With r2SCAN meta-GGA, we obtain for Ni₃Ti₅ [P4/mmm] (-2.4% biaxial strain in the (001) plane) an atomic volume of 14 Å³/atom.
Experimentally, unstrained IrSi (Pnma) has a volume of 13.99 Å³/atom (diffraction). With r2SCAN meta-GGA, we obtain for MnP-type iridium monosilicide [Pnma] (+1% biaxial strain in the (001) plane) an atomic volume of 14 Å³/atom.